First-principles data

[DD-r²SCANH with spin-orbit coupling] kesterite-type Cu₂ZnGeS₄: calculated E_gap = 2.0 eV [measured: band gap 2.11 eV (10 K, optical transmission)]
[DFT-PBEsol] Ti6GaC5Sb (P3m1): mean atomic volume = 12 Å^3/atom